Computed values

When tetragonal Co4NiGe10 [I4/mmm, no. 139] is calculated with DFT-PBE, the formation energy per atom is -0.07 eV per atom.
We ran DFT-PBE on hexagonal ReO3 [P6_322, no. 182] (+1.5% (0001) biaxial strain) (remark: without LO-TO splitting) and found that its highest-frequency Γ mode without LO–TO splitting is 862 1/cm.
We ran PET-OMat-S (machine-learned potential) on MoWO5 [I4mm] and found that its average volume per atom is 18.7 Å^3/atom.
When trigonal Mg3SSe2 [P-3m1, no. 164] is calculated with DFT-PBEsol, the formation energy per atom is -1.33 eV per atom.
When NaLaZr2O6 [Amm2] is calculated with DFT-PBE (remark: doubtful), the CBM effective mass is 0.80 m0.
We ran DFT-PBEsol on tetragonal YPt2InP [P4/nmm, no. 129] and found that its formation energy per atom is -0.78 eV per atom.
We ran PBE0@PBE on BaCl2 [P-62m] (-3% uniaxial strain along [0001]) and found that its calculated Eg^dir is 6.437 eV.
When beta-MoB [Cmcm, no. 63] is calculated with r²SCAN+rVV10, the average volume per atom is 10.3 Å^3/atom. Experiment gives MoB (I41/amd) a volume of 10.23 Å³/atom (diffraction).
When InScNP [P3m1] (+2.25% biaxial strain in the (0001) plane) is calculated with DFT-PBE, the frequency of the lowest Γ-point optical mode (negative values denote imaginary frequencies) is 96.72 1/cm and the one-third of the trace of the high-frequency dielectric tensor is 8.973.
We ran DFT-PBE on tetragonal AgAlMn2O6 [P4/mmm, no. 123] and found that its formation energy per atom is -1.13 eV per atom.
When orthorhombic SnSi2CGe2 [Imm2, no. 44] is calculated with DFT-PBEsol, the average volume per atom is 19.0 Å^3/atom.
When rhombohedral MgSnN2 [R3m, no. 160] is calculated with DFT-PBE, the average volume per atom is 14.5 Å^3/atom.